Calculated properties

[rSCAN] Re₃B (Cmcm, no. 63): mean atomic volume = 12 Å³ per atom [observed: volume 12.21 Å³/atom (diffraction)]
[PET-MAD-S 1.6 (machine-learned potential)] ordered In₀.₅Al₀.₅As₀.₅Sb₀.₅ (R3m, no. 160), at the lattice parameters of InGaAsSb: incompressibility = 54 GPa
[GGA-PBEsol] cubic perovskite barium ruthenate, at 6 GPa: calculated energy band gap = 0.0 eV
[MACE-MPA-0+D3(BJ) (machine-learned potential)] Ga7AlN8 (Cm), -1.5% uniaxial strain along [010], other dimensions held: elastic strain energy = 2.559 meV atom⁻¹, applied uniaxial stress (σ > 0 for tension) = -4.909 GPa
[GGA-PBEsol] wurtzite boron nitride, +2% biaxial strain parallel to (112̄0): mean atomic volume = 6 Å³ per atom [observed: unstrained BN (F-43m): volume 5.91 Å³/atom (diffraction)]
[GGA-PBE] Y₂PTe₂S (P3̄m1, no. 164): formation energy = -0.8 eV/atom
[HSE] Ga2TeSe, sheet (remark: doubtful): ionisation energy = 6.0 eV
[GGA-PBEsol] ordered InP₀.₃₇₅As₀.₆₂₅ (Pm, no. 6), Pm-ordered, unlike-pair fraction 33%: calculated energy band gap = 0.0 eV
[GGA-PBEsol] ordered NaTa₀.₅Nb₀.₅O₃ (R3, no. 146): effective mass of electrons = 0.61 mₑ
[PBE+U] titanium orthosilicate (F4̄3m, no. 216), at the lattice parameters of SnSiO₄: effective mass of electrons = 4.30 mₑ
[GGA-PBE] ordered Sc₀.₆In₀.₄N (C2/m, no. 12): minimum optical phonon frequency ω_min at the Γ point (imaginary modes negative) = 140.0 cm⁻¹, average high-frequency dielectric constant = 9.679
[r²SCAN+rVV10] 1T-hafnium disulfide (P3̄m1, no. 164): calculated lowest direct bandgap = 2.207 eV
[GGA-PBEsol] MoTaS₂Se₂, freestanding sheet: mean density of states in a window of roughly ±0.2 eV centred on E_F = 0.514 states/eV per atom
[rev-vdW-DF2] ReSnSe₄ (P3m1, no. 156), at 0.5 GPa: mean density of states in a window of roughly ±0.2 eV centred on E_F = 0.498 states/eV per atom, spin polarization ratio near the Fermi energy = 53.89 %, largest on-site spin moment = 0.836 μB
[r²SCAN] B2 GaCo, (001) plane strained biaxially by -4.5%, remaining dimensions unchanged (remark: doubtful: differences from other cells or methods may come from unequal k-meshes, smearings or other settings): minimum optical phonon frequency ω_min at the Γ point (imaginary modes negative) = 296.1 cm⁻¹
[GGA-PBEsol] In2ScAlN4 (P3m1): hole effective mass (harmonic mean over directions) = 0.542 mₑ